DFT results

Crystal	Space group	Case	Theory	Remark	Computed bandgap [eV]	observed
Li2C2O4	P21/c, monoclinic	-	HSE	-	5.10	-
W3Te4Se2	C2/c, monoclinic	-	HSE	-	1.54	-
Sc2Sn3TeO12	Cmm2, orthorhombic	-	HSE	-	3.39	-
TlFe3Te3	P21/m	-	r²SCAN	-	0.00	-
Y11Fe12C18	I-43m, cubic	-	r²SCAN	-	0.00	-
BaMn2NHTe2	Imm2	-	r²SCAN	-	2.08	-
LiMg4V3O12	I-42d, tetragonal	-	HSE	-	5.08	-
Rb3ReO5	P-3	-	r²SCAN	-	3.25	-
CoZn3	P-6m2, hexagonal	-	r²SCAN	-	0.00	-
Cd2ZnBe7Te10	C2, monoclinic	-	HSE	-	2.78	-
PtAl2Te4	I4/m	-	HSE06+D3	-	2.08	-
BaS8	C2, monoclinic	-	HSE	-	2.44	-
SnTe	P213, cubic	-	r²SCAN	-	1.12	SnTe (rock salt): band gap 0.18 eV (300 K, direct)
AlAsO4	P3221	-	an optimally tuned hybrid with spin-orbit coupling	-	8.33	-
Mo2Tc5Ge2	I4/mmm, tetragonal	-	r²SCAN	-	0.00	-
W5PtC4	P-6m2, hexagonal	-	HSE	-	0.00	-
ordered Sn0.5Ge0.5Te	P63mc, hexagonal	-	r2SCAN+rVV10	-	0.23	-
Ca7Ge2Bi2	R-3m	-	r²SCAN	-	0.98	-
Pb6SiO8	P31c, trigonal	-	HSE	-	3.54	-
ordered Cd0.5Zn0.5Cl2	P-42m, tetragonal	-	HSE06+D3	-	4.86	-
Zn3ZrTi2N6	P31m, trigonal	-	r2SCANh	-	2.40	-
BiSb	P63mc, hexagonal	-	r2SCAN+rVV10	without spin-orbit coupling	0.14	-
NiInCr4S8	F-43m, cubic	-	HSE	-	1.54	-
AgInAl4Te8	C2, monoclinic	-	r2SCAN+rVV10	-	0.82	-
B4AsP3	P-43m	-	HSE	-	1.88	-
BaPdSc4O4(OH)8	P-1, triclinic	-	HSE	-	3.47	-
chalcopyrite ZnSnP2	-	-	DD-r2SCANH with spin-orbit coupling	-	1.70	band gap 1.6 eV (chalcopyrite)
AgNiCoO4	P2/m, monoclinic	-	HSE	-	1.51	-
Ba6SrBi3F8	P4mm	-	r2SCAN+rVV10	-	0.00	-
CaHf2O5	P21/c, monoclinic	spin polarization neglected	HSE	-	5.49	-
Ge2ON2	P-62m	-	HSE	-	4.29	-
SrMo4O8	P-1, triclinic	-	HSE	-	0.96	-